Calculated properties

compound; experimental value; functional; bulk modulus [GPa]
Ga-jadeite (GaNaSi2O6); bulk modulus 122 GPa (clinopyroxene, 300 K); r²SCAN; 130